Simulation summary

cubic zirconium dioxide | HSE06 hybrid DFT | calculated direct band gap: 5.456 eV; vs observed: ZrO2 (monoclinic, P21/c): smallest direct gap = 5.3 eV (electron energy loss spectroscopy)
trigonal Ga2ScTaBe2 [#164], P = 4 GPa | MACE-MPA-0 (machine-learned potential) | volume: 13.8 Å³ per atom
tetragonal Al2Ga5InN8 [#119], +1% biaxial strain in (001), no Poisson relaxation | GLLB-SC | harmonic average of the effective mass of holes over crystal directions: 0.486 m₀
tetragonal GaScN2O8 [#81] | DFT (PBEsol) | volume: 12.0 Å³ per atom
Hf4ZrCN4 [Imm2], -0.8% biaxial strain in the (001) plane | r2SCAN meta-GGA | a-axis length: 3.196 Å | unit-cell parameter b: 4.513 Å | cell parameter along the c axis: 16.18 Å | mass density: 12.43 g/cm^3 | average nearest-neighbour interatomic distance: 2.245 Å | shortest C–neighbor distance in the first coordination shell: 2.233 Å
monoclinic Bi2Sb2P3Br3 [#8] | PET-OMAD-S (machine-learned potential) | formation enthalpy: 0.01 eV per atom
rhombohedral In2Sc2YN5 [#160], R3m ordered phase, 25% dissimilar pairs | PET-OMat-S (machine-learned potential) | relative energy vs. the R-3m ordering with 0% heteroatomic pairs: 5.286 meV atom⁻¹
Ba2HfZrO6 [P4/mmm], -1.6% biaxial strain in the (110) plane | HSE06@PBE | calculated direct band gap: 5.289 eV
monoclinic Zr5Hf2N7 [#12], C2/m ordered phase, 33% dissimilar pairs | DFT (PBEsol) | formation enthalpy: -1.98 eV per atom
hexagonal Y3AgS3TeSe [#174] | DFT (PBEsol) | volume: 36.1 Å³ per atom
CaMg2Sb2 [P-3m1], on the lattice of CaMg2Bi2 | MACE-MPA-0+D3(BJ) (machine-learned potential) | G_VRH: 23.81 GPa | VRH-averaged elastic modulus E: 58.37 GPa | elastic constant C11: 68.04 GPa | elastic constant C12: 24.65 GPa | elastic constant C13: 17.90 GPa | elastic constant C33: 63.21 GPa
tetragonal cobalt tantalate [#136], -0.75% uniaxial strain parallel to [100] | DFT (PBEsol) | volume: 11.3 Å³ per atom; vs observed: unstrained CoTa2O6 (P42/mnm): volume = 11.43 Å³/atom (diffraction)
cubic GeC7 [#215], +1% (001) biaxial strain | GFN1-xTB (tight binding) | conduction-band effective mass: 0.59 m₀
tetragonal NbP4 [#123] | DFT (PBE) | volume: 16.8 Å³ per atom
TaNbSi2 [R-3m], at 12 GPa | r2SCAN meta-GGA | mean density of states in a window of roughly ±0.2 eV centred on EF: 0.552 states/eV per atom | ⟨vF⟩: 5.509 10⁵ m/s
nitratine (sodium nitrate) [#167], +1.5% (0001) biaxial strain | DFT (PBE) | calculated direct band gap: 3.274 eV